First-principles data

## HfTi3O8 in C2/m, uniaxially strained by +0.75% along [001]
GFN1-xTB (tight binding) results
calculated smallest direct gap: 1.405 eV

## CdI2-type SnSe2
PBE+D3(BJ) results
volume: 25.6 Å³ per atom
experiment: volume = 25.73 Å³/atom (diffraction)